Calculated properties

Within PET-OMat-S (machine-learned potential), BaGe3O4 in P-62c is found to have a cell volume per atom of 17.7 Å³/atom.
scheelite-type NaO4I ((001) in-plane biaxial strain of -1%) was studied in LDA, where its cell volume per atom equals 12.8 Å³/atom. In the lab, unstrained NaO4I (I41/a) shows a volume of 14.18 Å³/atom (diffraction).
Within r²SCAN, IrMoO5 in Amm2, No. 38 (external pressure of 6 GPa) is found to have a cell volume per atom of 12.7 Å³/atom.
Within r²SCAN, Nb2Co2SiGe in P-4m2, No. 115 is found to have a cell volume per atom of 14.9 Å³/atom.
Pb2FeNbO6 in Fm-3m, No. 225 was studied in PET-OMat-S (machine-learned potential) (remark: not the ground state), where its cell volume per atom equals 12.7 Å³/atom.
Ba2AuIn7 in P-4m2, No. 115 was studied in r²SCAN, where its cell volume per atom equals 29.3 Å³/atom.
α-tungsten monoboride in I41/amd, No. 141 ((110) in-plane biaxial strain of -0.5%) was studied in PET-OMat-S (machine-learned potential), where its cell volume per atom equals 10.4 Å³/atom. Experiment gives unstrained WB (I41/amd) a volume of 10.27 Å³/atom (diffraction).
Within GGA-PBEsol, BaCaMnO4 in I4mm (+1% uniaxial strain along [001]) is found to have a cell volume per atom of 13.0 Å³/atom.